Computed values

LDA gives Ni4NbGe3 (Pm, No. 6) a volume of 13 Å³/atom.
r²SCAN predicts that Al2AsP (P3m1) has a volume of 22 Å³/atom.
MACE-MPA-0 (machine-learned potential) gives HfTiZr2S8 (C2/m, No. 12) a volume of 23 Å³/atom.
MACE-MPA-0 (machine-learned potential) gives NiC3P4 (I-42m) (at 4 GPa) a volume of 11 Å³/atom.
SevenNet-l3i5 (machine-learned potential) predicts that AlYO3 (P3m1, No. 156) has a volume of 13 Å³/atom. In the lab, AlYO3 (P63/mmc) shows a volume of 12.34 Å³/atom (diffraction).
GGA-PBEsol gives fluorite-type PtGa2 a volume of 17 Å³/atom. When it is measured, the volume is 17.21 Å³/atom (diffraction).
GGA-PBEsol gives Li2BaTa2O7 (I4/mmm, No. 139) (under uniaxial strain of +0.75% in the [110] direction) a volume of 12 Å³/atom.
r²SCAN gives NbSiC2 (Pm, No. 6) a volume of 12 Å³/atom.
GGA-PBEsol gives epsilon-ZrH2 a volume of 9 Å³/atom. In the lab, ZrH2 (I4/mmm) shows a volume of 9.13 Å³/atom (diffraction).
SevenNet-l3i5 (machine-learned potential) gives Ni9GaAl2 (P4/mmm, No. 123) (under uniaxial strain of +2% in the [100] direction) a volume of 11 Å³/atom.
AM05 gives B2 SiRu (+0.8% (001) biaxial strain) a volume of 12 Å³/atom.
GGA-PBEsol predicts that CuAu-type InGaAs2 has a volume of 25 Å³/atom.
GGA-PBEsol gives Na2PtH4 (I4/mmm, No. 139) (+1.5% (100) biaxial strain) a volume of 13 Å³/atom. When unstrained Na2PtH4 (I4/mmm) is measured, the volume is 13.49 Å³/atom (diffraction).
vdW-DF-cx gives Co (Fm-3m, No. 225) a volume of 11 Å³/atom. Measurements on it find a volume of 11.13 Å³/atom (291 K, diffraction).
LDA gives MgCu3O4 (P-43m, No. 215) (remark: doubtful) a volume of 11 Å³/atom.
WC gives alpha-Sr3P2O8 (under uniaxial strain of +2% in the [11-20] direction) a volume of 13 Å³/atom. As measured, unstrained Sr3P2O8 (R-3m) has a volume of 12.69 Å³/atom (diffraction).
r²SCAN predicts that LiCd (Pm-3m, No. 221) has a volume of 18 Å³/atom.
PET-OMAD-S+D3(BJ) (machine-learned potential) gives FeGa3 (P4_2/mnm, No. 136) a volume of 15 Å³/atom. Experimentally, FeGa3 (P42/mnm) has a volume of 16.07 Å³/atom (diffraction).
rev-vdW-DF2 gives PBr3 (P6_3, No. 173) (-0.5% (0001) biaxial strain) a volume of 32 Å³/atom.
GGA-PBEsol gives Ge4S3Se (R-3m, No. 166) a volume of 20 Å³/atom.
GGA-PBE gives Mn2Co2N (Cmmm, No. 65) (under uniaxial strain of +0.5% in the [100] direction) a volume of 10 Å³/atom.
GGA-PBEsol gives monoclinic BaBiO3 (C2/m) a volume of 16 Å³/atom. In the lab, BaBiO3 (C2/m) shows a volume of 16.51 Å³/atom (diffraction).
GGA-PBE predicts that Cd2Zn3O5 (R3m, No. 160) has a volume of 14 Å³/atom.
PBE+D3(BJ) gives Sr3Fe2O5Br2 (I4/mmm, No. 139) (under uniaxial strain of +1.5% in the [001] direction) a volume of 17 Å³/atom. In the lab, unstrained Sr3Fe2O5Br2 (I4/mmm) shows a volume of 16.56 Å³/atom (diffraction).
PBE+U gives Li2CrO3 (C2/c, No. 15) a volume of 10 Å³/atom.
GGA-PBEsol gives BaSrPdO3 (Imm2, No. 44) (external pressure of 3 GPa) a volume of 16 Å³/atom.
PET-MAD-S 1.6 (machine-learned potential) gives Cd3Hg3Se2Te4 (P3m1) a volume of 33 Å³/atom.
LDA predicts that W3Nb (Pm-3m, No. 221) has a volume of 16 Å³/atom.
GGA-PBE predicts that Ag2Cu3NiSn2 (Pm) (+1.5% biaxial strain in the (100) plane) has a volume of 16 Å³/atom.
PET-OMat-S (machine-learned potential) gives NbBPb2 (R3m, No. 160) (remark: doubtful: it relaxed to a cell whose proportions differ from the given one's by over 8%) a volume of 24 Å³/atom.
MACE-MPA-0 (machine-learned potential) gives NaAgBrI (R3m) a volume of 29 Å³/atom.
GGA-PBE predicts that Fe3SSe2 (P-6m2, No. 187) has a volume of 15 Å³/atom.